First-principles data

| Formula | Space group | Case | Theory | Result | measured |
|---|---|---|---|---|---|
| hexagonal Ga4SbAs3 | P63mc | in the Ga4SbP3 lattice | GFN1-xTB (tight binding) | elastic constant C44 20.47 GPa; Poisson's ratio (Hill average) 0.340; longitudinal speed of sound in a polycrystal 4.522 km/s; transverse speed of sound in a polycrystal 2.229 km/s; elastic Debye temperature 258.8 K | - |
| tetragonal CsRbOsO4 | I-4 | I-4 site ordering, fraction of unlike pairs = 78% | PBEsol | energy relative to the I-4 order with 100% unlike pairs -0.414 meV/atom | - |
| tetragonal CsRb2RhO4 | I-4m2 | -3% [001] uniaxial strain | WC | net magnetic moment 0.25 μB per atom | - |
| tetragonal UAsTe | P4/nmm | - | LDA | volume 23.3 Å³ per atom | volume 25.36 Å³/atom (diffraction) |